Computed values

| Compound | Symmetry | System | measured | Theory | Volume [Å³ per atom] |
|---|---|---|---|---|---|
| Ga₃AlN₄ | Pm | biaxially strained by -2.25% in the (001) plane | - | DFT-PBE | 11.1 |
| Sc2AlInN4 | Imma | - | - | DFT-PBE | 11.2 |
| Sc₃AlN₄ | P4̄3m | - | - | DFT-PBEsol | 13.3 |
| TiAl₅ | P3̄m1 | - | - | DFT-PBE | 16.6 |
| TiV | P6̄m2 | - | - | rVV10 | 15.6 |
| rock-salt PbS | - | - | volume 26.15 Å³/atom (diffraction) | rSCAN | 26.4 |
| rock-salt ScS | - | - | volume 17.23 Å³/atom (diffraction) | DFT-PBE | 17.8 |
| normal spinel Mg₂TiO₄ | - | - | - | rigid-ion Morse (force field) | 10.8 |